Simulation summary

## Hf1 O6 Pb1 Sc2 [R3, No. 146]
HSE06 results
computed energy band gap: 4.3 eV

## BiGaF6 [R-3]
r2SCAN results
remark: doubtful: it relaxed to a cell whose proportions differ from the given one's by over 8%; without LO-TO splitting
top zone-centre optical mode: 582 cm⁻¹

## Mn1 Rh1 Si1 Ti1 [F-43m, No. 216]
PET-OMat-S (machine-learned potential) results
remark: without LO-TO splitting
top zone-centre optical mode: 296 cm⁻¹

## MoWIrCu [F222]
r2SCAN results
atomic volume: 14 Å^3/atom

## In1 Ni2 Pd1 [P4/mmm, No. 123]
r2SCAN results
magnetization M: 0.2 Bohr magnetons per atom

## wurtzite ZnS [P63mc]
PBEsol results
remark: without LO-TO splitting
top zone-centre optical mode: 337 cm⁻¹
measured: ZnS (F-43m): highest zone-centre phonon 277.5 cm⁻¹ (16 K, Raman scattering)

## ZnBiAsSe [R3m]
WC results
computed energy band gap: 0.2 eV

## Ge1 Sn3 [P-4m2, No. 115]
PBEsol results
DOS within ~0.4 eV of EF: 0.108 states/eV per atom
highest Γ-point phonon frequency of the simulation cell: 208.7 cm⁻¹
alloy formation energy referenced to the Fd-3m phases of germanium and tin: 35.50 meV atom⁻¹

## Zr2GaP [Cmcm]
HSE06 results
computed energy band gap: 0.0 eV

## Mo3 Nb5 [P4/mmm, No. 123]
r2SCAN+D3(BJ)-ATM results
atomic volume: 17 Å^3/atom

## Li4BaAs2 [R-3m]
PET-OMAD-S (machine-learned potential) results
E_f: -0.8 eV per atom

## Zr3Rh [Pm-3n]
HSE06 results
computed energy band gap: 0.0 eV
measured: Zr3Rh (phase not stated): band gap 0 eV (a metal, no gap)

## As1 In4 P1 Sb2 [I-4, No. 82]
r2SCAN results
mass per unit volume: 5.436 g/cm³
avg. NN distance rNN: 2.652 Å
lattice parameter along the a axis: 6.285 Å
lattice parameter c: 12.51 Å
mean bond length at the As site for 4-fold coordination: 2.656 Å
mean bond length at the P site for 4-fold coordination: 2.583 Å

## Hf1 Pt1 Zn1 [P2_1/m, No. 11]
PBEsol results
atomic volume: 17 Å^3/atom

## As1 Hf1 P1 Zr1 [R3m, No. 160]
r2SCAN+SOC results
atomic volume: 19 Å^3/atom

## rutile SnO2 [P42/mnm], -1% uniaxial strain along [001]
PBEsol results
lowest optical phonon frequency at Γ (imaginary shown as negative): 99.35 cm⁻¹